Simulation summary

MACE-MPA-0 (machine-learned potential) predicts that Al3As2Sb [Imm2] (remark: without LO-TO splitting) has a maximum zone-center phonon frequency (no LO-TO splitting) of 325 1/cm.
DFT (r2SCAN) gives monoclinic gallium(III) oxide (100) (11.9 Å thick) an E_surf of 0.68 J/m^2.
DFT (r2SCAN) gives Pt3NiSi4 [P21/m, No. 11] a shortest nearest-neighbor distance of 2.285 Å.
DFT (PBEsol) predicts that Cs2Rb2IrCuC4 [P3m1, No. 156] has a mass density of 4.610 g/cm^3, an average nearest-neighbour interatomic distance of 2.184 Å, a unit-cell edge length a of 5.517 Å, a lattice parameter c of 10.12 Å, an average bond length from Rb to its 12 closest atoms of 3.545 Å and an average bond length from Cs to its 12 closest atoms of 3.552 Å.
r²SCAN+D3(BJ)-ATM predicts that a (110)-oriented surface of hafnon (hafnium orthosilicate) (9.3 Å thick) has a VBM depth below vacuum of 8.22 eV.
PBE+D3(BJ) predicts that an atomically thin sheet of Sb2Se3 (antimony triselenide) [Pnma, No. 62] (2-layer stack) has a cleavage energy Ecl of 0.56 J/m^2.
DFT (PBEsol) gives Pd2Ge [P31m] a unit-cell edge length a of 6.719 Å and a lattice parameter c of 3.384 Å.
PBE0@PBE predicts that ordered Sn0.5Ge0.5O2 [Pnc2, No. 30] has a calculated E_gap of 3.85 eV.
DFT (PBEsol) gives C at the N position in HfAlN [Pmn21, No. 31] (25% C doping) a unit-cell edge length a of 3.100 Å, a cell parameter along the b axis of 5.026 Å, a lattice parameter c of 5.020 Å, an average distance from the impurity site to the 3 nearest atoms of 2.003 Å and a change in average atomic volume of 0.192 %.
DFT (PBE) gives a neutral Sn-on-Ge antisite defect (site 3 of 5) in Sn4Ge5Si5 [P1, No. 1] (28-atom simulation cell) an average DOS within approximately ±0.4 eV of the Fermi level of 0.043 states/eV per atom.
DFT (r2SCAN) gives CdInGaS4 [Ama2, No. 40] an average bond length from Ga to its 4 closest atoms of 2.285 Å.
DFT (LDA) predicts that a neutral Ge-on-Sn antisite (site 2 of 2) in SnSiGe2 [R3m] (32-atom cell, from the pure elements) (remark: doubtful: it includes the strain energy of another functional's geometry) has an energy of formation of 0.00 eV.
AM05 gives a (100)-cut slab of TiAl4 (around 11 Å thick, {210} surface in the parent cubic setting, substitutional Ru on the outermost Al sites) an average DOS within approximately ±0.2 eV of the Fermi level of 0.716 states/eV per atom.
DFT (r2SCAN) predicts that a neutral Se-on-As antisite (6-fold site) in a sheet of As2Se3 (30-atom cell) has a work function Φ of 4.20 eV.
MACE-MPA-0 (machine-learned potential) gives a neutral Cd-site vacancy (3-fold site) in BaCd2CSe [P3m1, No. 156] (biaxial ε∥ = -1%, (0001) plane in the ordered lattice's basis, cell size 30 atoms, μi at pure-element values) an energy of formation of 0.35 eV.
DFT (PBEsol) predicts that LaY3Al4O12 [Im-3m] has a mh* (harmonic average over directions) of 0.765 m0.
DFT (LDA) predicts that an atomically thin sheet of orthorhombic germanium monosulfide [Pnma, No. 62] (1 monolayer) has an electron affinity χ of 3.52 eV. In the lab, GeS (Pnma) shows an electron affinity of 4.11 eV (photoemission ionisation energy minus band gap).
optB88-vdW predicts that a neutral N vacancy (site 1 of 2) in β-Si3N4 [P63/m] (28-atom cell, Si-rich) (remark: doubtful: it includes the strain energy of another functional's geometry) has an energy of formation of 3.72 eV.
SCAN predicts that ferroelectric lithium tantalate [R3c, No. 161] has a calculated width of the largest electronic gap close to EF of 4.195 eV and a calculated gap between the highest occupied and lowest unoccupied levels of 4.195 eV. In experiments on it, the band gap is 4.7 eV.
MEAM (force field) gives FeCoNi [Imm2] a softest optical mode frequency at q = 0 (negative if unstable) of 183.3 1/cm.
DFT (PBEsol) gives B2 nickel monoaluminide (110) (12.1 Å thick) an average nearest-neighbour interatomic distance of 2.448 Å, a film thickness (nucleus to nucleus) of 10.29 Å and a shortest nearest-neighbor distance of 2.390 Å.
DFT (LDA) gives NiSi [Pmmn] (remark: doubtful: it includes the strain energy of another functional's geometry) an E_f of -0.54 eV per atom. Experiment gives NiSi (Pnma) a formation enthalpy of -89.6 kJ/mol (298 K).
PET-OMat-S (machine-learned potential) gives orthorhombic dicobalt phosphide (001) (9.8 Å thick) an E_surf of 1.82 J/m^2.
DFT (LDA) predicts that a neutral Sn-on-Ge antisite defect in SnGeSi4 [Imm2, No. 44] (30-site supercell, all Δμ = 0 relative to the elemental phases) (remark: doubtful: it includes the strain energy of another functional's geometry) has an energy of formation of 0.14 eV.